According to DFT-PBEsol, a neutral vacant Cs site in NbCs₂Br₂I₄ (I4/mmm) (36-site supercell) has a density of states within about 0.4 eV of the Fermi level of 0.743 states/eV per atom.
According to DFT (LDA), chromium silicon tritelluride (R3̄) has a net moment of 0.60 μB per atom. In experiments on it, the saturation moment per atom is 0.6 μB (layered van der Waals honeycomb, single crystal, 2 K, isothermal magnetization).
According to SevenNet-l3i5+D3(BJ) (machine-learned potential), an isolated sheet of SnMgSi₂O₆ (R3) (thickness 1 layer) has an energy of formation of -2.33 eV per atom.
According to DFT (r2SCAN), Sr5Ca3Si4 (Pm) has a lattice constant a of 8.113 Å, a lattice constant b of 4.986 Å and a lattice constant c of 9.212 Å.
According to r2SCAN+rVV10, an isolated sheet of PtSn₂Se₆ (P3̄1m) (thickness 1 layer) has an electron affinity of 4.65 eV.
According to hybrid DFT (HSE06), the Ru₂SrSiP (100) surface (I4mm) (film 4.1 angstroms in thickness) (remark: doubtful: it includes the strain energy of another functional's geometry) has a surface energy of 1.84 J/m².
At the BLYP level, the (100) surface of Mo3CrC4 (Imm2) (5.7 Å film) shows a density of states within about 0.2 eV of the Fermi level of 0.611 states/eV per atom.
According to DSH, a neutral vacant O site (4-fold site) in GaFeCaO₄ (Cmcm) (28-site supercell) (remark: doubtful) has a theoretical widest gap near the Fermi level of 2.446 eV.
According to hybrid DFT (HSE06), the AlCsH₂ (100) surface (Cmcm) (film 8.9 angstroms in thickness) has a theoretical smallest direct gap of 0.349 eV.
According to DFT-PBEsol, the (010) surface of Ba4SbBr5 (C2/m) (7.4 Å film) has an ionization potential of 3.12 eV.
At the HSEsol+SOC level, the (010) surface of V5Ge (Cmmm) (6.1 Å film) shows a density of states within about 0.2 eV of the Fermi level of 1.081 states/eV per atom.
At the hybrid DFT (HSE06) level, a neutral vacant Si site (site 3 of 7) in Ni₇PdGeSi₇ (Pm) (32-atom supercell, elemental reference states) (remark: doubtful: it includes the strain energy of another functional's geometry) shows a defect formation energy of 1.90 eV.